Simulation summary

At the DFT-r2SCAN level, Y2Co3 (space group Cmce, no. 64) shows a shear modulus of 34.9 GPa, a Young's modulus of 92.8 GPa, a Poisson ratio of 0.33, a density of 6.52 g/cm³, a hydrostatic bulk modulus of 89.8 GPa and a universal anisotropy index of 0.84. At the DFT-r2SCAN level, PdCu2 (space group C2/m, no. 12) shows a shear modulus of 49.3 GPa, a Young's modulus of 135 GPa, a Poisson ratio of 0.37, a density of 10.2 g/cm³, a hydrostatic bulk modulus of 170 GPa and a universal anisotropy index of 2.5. At the DFT-r2SCAN level, SrMgAu (space group Pnma) shows a shear modulus of 17.5 GPa, a Young's modulus of 46.4 GPa, a Poisson ratio of 0.32, a density of 6.50 g/cm³, a hydrostatic bulk modulus of 43.5 GPa and a universal anisotropy index of 0.69. According to DFT-r2SCAN, Sr2AgO3 (space group Immm, no. 71) has a shear modulus of 50.6 GPa, a Young's modulus of 130 GPa, a Poisson ratio of 0.28, a density of 5.85 g/cm³, a hydrostatic bulk modulus of 92.4 GPa and a universal anisotropy index of 1.2. At the DFT-r2SCAN level, Ba2YHfO6 (space group Fm-3m, no. 225) shows a shear modulus of 68.6 GPa, a Young's modulus of 175 GPa, a Poisson ratio of 0.27, a density of 6.67 g/cm³, a hydrostatic bulk modulus of 128 GPa and a universal anisotropy index of 0.51. At the DFT-r2SCAN level, Ta7W (space group R-3m, no. 166) shows a shear modulus of 68.5 GPa, a Young's modulus of 186 GPa, a Poisson ratio of 0.35, a density of 17 g/cm³, a hydrostatic bulk modulus of 213 GPa and a universal anisotropy index of 0.02. At the r²SCAN+U level, La2NiRhO6 (space group C2/m) shows a shear modulus of 47.6 GPa, a Young's modulus of 131 GPa, a Poisson ratio of 0.37, a density of 7.27 g/cm³, a hydrostatic bulk modulus of 170 GPa and a universal anisotropy index of 2.7. At the DFT-r2SCAN level, AgBO2 (space group Cc) shows a shear modulus of 11.1 GPa, a Young's modulus of 28.9 GPa, a Poisson ratio of 0.30, a density of 4.38 g/cm³, a hydrostatic bulk modulus of 10.1 GPa and a universal anisotropy index of 17. At the DFT-r2SCAN level, TiTaW6 (space group P4/mmm) shows a shear modulus of 102 GPa, a Young's modulus of 273 GPa, a Poisson ratio of 0.33, a density of 17.2 g/cm³, a hydrostatic bulk modulus of 276 GPa and a universal anisotropy index of 0.09. According to r²SCAN+rVV10, Y6SiTe3S2 (space group C2/m, no. 12) has a shear modulus of 47.5 GPa, a Young's modulus of 118 GPa, a Poisson ratio of 0.24, a density of 5.46 g/cm³, a hydrostatic bulk modulus of 75.8 GPa and a universal anisotropy index of 1.0. At the r²SCAN+rVV10 level, In6Se3S2 (space group R-3m, no. 166) shows a shear modulus of 18.4 GPa, a Young's modulus of 48.3 GPa, a Poisson ratio of 0.31, a density of 5.94 g/cm³, a hydrostatic bulk modulus of 41.9 GPa and a universal anisotropy index of 0.87. At the DFT-r2SCAN level, Fe2Rh4ZnAl (space group P4/mmm, no. 123) shows a shear modulus of 112 GPa, a Young's modulus of 286 GPa, a Poisson ratio of 0.28, a density of 9.64 g/cm³, a hydrostatic bulk modulus of 216 GPa and a universal anisotropy index of 0.16. At the DFT-r2SCAN level, SrAg2S2 (space group P-3m1, no. 164) shows a shear modulus of 25.4 GPa, a Young's modulus of 66.9 GPa, a Poisson ratio of 0.32, a density of 5.47 g/cm³, a hydrostatic bulk modulus of 60.6 GPa and a universal anisotropy index of 0.21. According to DFT-r2SCAN, MnCu8Zn2 (space group P-1, no. 2) has a shear modulus of 52.0 GPa, a Young's modulus of 139 GPa, a Poisson ratio of 0.34, a density of 8.67 g/cm³, a hydrostatic bulk modulus of 143 GPa and a universal anisotropy index of 2.3. According to DFT-r2SCAN, Mg2Ag5Al3 (space group C2/m, no. 12) has a shear modulus of 30.3 GPa, a Young's modulus of 81.1 GPa, a Poisson ratio of 0.34, a density of 6.17 g/cm³, a hydrostatic bulk modulus of 83.7 GPa and a universal anisotropy index of 1.9. At the DFT-r2SCAN level, Ni2B (space group Fddd, no. 70) shows a shear modulus of 107 GPa, a Young's modulus of 285 GPa, a Poisson ratio of 0.33, a density of 8.31 g/cm³, a hydrostatic bulk modulus of 277 GPa and a universal anisotropy index of 0.07. As measured, Ni2B (CuAl2 type, I4/mcm) has a density of 7.9 g/cm³. As measured, Ni2B (I4/mcm) has a bulk modulus of 236.8 GPa (powder, high-pressure X-ray diffraction). At the DFT-r2SCAN level, Hf4NSe5 (space group C2/m, no. 12) shows a shear modulus of 52.9 GPa, a Young's modulus of 127 GPa, a Poisson ratio of 0.20, a density of 9.06 g/cm³, a hydrostatic bulk modulus of 68.6 GPa and a universal anisotropy index of 0.22. At the DFT-r2SCAN level, La4IrSi3 (space group Pmm2) shows a shear modulus of 25.3 GPa, a Young's modulus of 67.7 GPa, a Poisson ratio of 0.34, a density of 6.74 g/cm³, a hydrostatic bulk modulus of 68.4 GPa and a universal anisotropy index of 0.87. According to DFT-r2SCAN, AuSbF6 (space group P-1, no. 2) has a shear modulus of 5.2 GPa, a Young's modulus of 14.0 GPa, a Poisson ratio of 0.35, a density of 5.48 g/cm³, a hydrostatic bulk modulus of 13.4 GPa and a universal anisotropy index of 6.9. At the DFT-r2SCAN level, Y10Ga3Te3 (space group P-62m, no. 189) shows a shear modulus of 40.3 GPa, a Young's modulus of 100 GPa, a Poisson ratio of 0.24, a density of 5.75 g/cm³, a hydrostatic bulk modulus of 64.6 GPa and a universal anisotropy index of 0.06. According to DFT-r2SCAN, La2Ni2Si (space group Immm, no. 71) has a shear modulus of 21.5 GPa, a Young's modulus of 58.5 GPa, a Poisson ratio of 0.36, a density of 7.03 g/cm³, a hydrostatic bulk modulus of 64.9 GPa and a universal anisotropy index of 1.5. At the DFT-r2SCAN level, CoIr (space group P-6m2) shows a shear modulus of 147 GPa, a Young's modulus of 376 GPa, a Poisson ratio of 0.28, a density of 16.2 g/cm³, a hydrostatic bulk modulus of 287 GPa and a universal anisotropy index of 0.18. At the DFT-r2SCAN level, Sm2Co5Ga2 (space group R-3m, no. 166) shows a shear modulus of 50.6 GPa, a Young's modulus of 132 GPa, a Poisson ratio of 0.31, a density of 8.82 g/cm³, a hydrostatic bulk modulus of 116 GPa and a universal anisotropy index of 0.32. At the DFT-r2SCAN level, Sc3GaS2 (space group Immm, no. 71) shows a shear modulus of 59.4 GPa, a Young's modulus of 146 GPa, a Poisson ratio of 0.23, a density of 3.97 g/cm³, a hydrostatic bulk modulus of 91.1 GPa and a universal anisotropy index of 0.71.